Compound  Symmetry  System  Method  Remark  Result  expt.
IrAgCuGa  F-43m  -  r²SCAN+rVV10+SOC  -  formation energy -0.05 eV per atom  -
AgCuAu$_2$ intermetallic  No. 25  -  PET-OMAD-S (machine-learned potential)  -  bulk modulus 146 GPa  -
hafnium tantalum nitride HfTa$_2$N  No. 129  -  PBEsol  without LO-TO splitting  highest zone-center phonon frequency 584 cm⁻¹  -
WCuAl intermetallic  No. 151  -  r²SCAN+D3(BJ)+SOC  -  formation energy 0.23 eV per atom  -
As$_4$S$_3$O  No. 1  (001)-plane biaxial strain: +3%  PET-OMAD-S+D3(BJ) (machine-learned potential)  -  volume 20.0 Å³ per atom  -
Sc$_4$PSe$_3$  No. 221  (111)-plane biaxial strain: +2%  r2SCAN  -  energy relative to the unstrained cell 7.559 meV/atom; mean in-plane stress, positive in tension 2.976 GPa  -
A15 trichromium silicide  -  -  r2SCAN  -  density of states within about 0.4 eV of the Fermi level 0.658 states/eV per atom; highest zone-centre vibration of the computed cell 429.8 cm⁻¹  -
ZrCu$_4$Al intermetallic  No. 216  -  PET-MAD-S 1.6 (machine-learned potential)  without LO-TO splitting  highest zone-center phonon frequency 336 cm⁻¹  -
barium strontium calcium antimonide Ba$_2$SrCaSb$_2$  No. 115  -  r2SCAN  -  volume 39.1 Å³ per atom  -
Mn$_3$Pt intermetallic  No. 194  -  PBEsol  -  volume 11.5 Å³ per atom  Mn3Pt (Pm-3m): volume = 14.08 Å³/atom (diffraction)
TiRuNiZn intermetallic  No. 47  constrained to the ScRuNiZn lattice  r2SCAN  -  net magnetic moment 0.00 μB per atom  -
BaSrBi$_2$O$_2$S$_3$  No. 8  -  PBEsol  -  lowest optical phonon at the zone centre (negative if imaginary) 51.96 cm⁻¹; mean electronic relative permittivity 7.977; long-wavelength refractive index (mean over directions) 2.824  -
AlNbO$_4$ (aluminium niobate)  No. 216  -  SOGGA  doubtful  hole mass (harmonic mean over directions) 2.321 m_e  -
PtGeS  No. 198  -  PBEsol  -  static dielectric constant 24.1  -
TiRuAl$_2$ intermetallic  No. 216  -  r2SCAN  -  volume 14.3 Å³ per atom  -
CsRbSrS2O8  R3m  -  TASK  -  mean electron effective mass 0.51 electron masses  -
MgCd$_3$S$_3$Se  No. 156  (0001)-plane biaxial strain: -1.2%  r2SCAN  -  strain normal to the (0001) plane 1.099 %  -
SrAu2Al  R-3m  -  PBEsol  -  resistivity at 300 K 12.2 μΩ cm  -
indium aluminum arsenide InAl$_3$As$_4$  No. 215  -  BEEF-vdW  -  volume 25.1 Å³ per atom  -
silver thallium bismuth oxide Ag$_3$Tl$_2$BiO$_6$  No. 12  -  HSE06  -  theoretical band gap 2.09 eV  -
lithium ruthenium chloride LiRuCl$_6$  No. 2  -  PET-OMat-S (machine-learned potential)  -  shear modulus (Hill average) 6.93 GPa; Young's modulus (Hill average) 17.63 GPa; Poisson's ratio (Hill average) 0.272; longitudinal speed of sound in a polycrystal 2.816 km/s; transverse speed of sound in a polycrystal 1.576 km/s; elastic Debye temperature 181.4 K  -
zirconium titanium tin silicide Zr$_3$Ti$_3$Sn$_2$Si  No. 189  -  r2SCAN  doubtful  resistivity from phonons at 300 K (in the basal plane) 107.1 μΩ cm; resistivity from phonons at 300 K (along c) 37.25 μΩ cm; electron-phonon coupling constant λ 0.228; electrons' mean free path at 300 K 5.326 nm  -
LaYAuZn intermetallic  No. 216  -  r2SCAN  -  volume 25.0 Å³ per atom  -
In3AlN4  Pm  -  HSE06  -  theoretical smallest direct gap 1.437 eV  -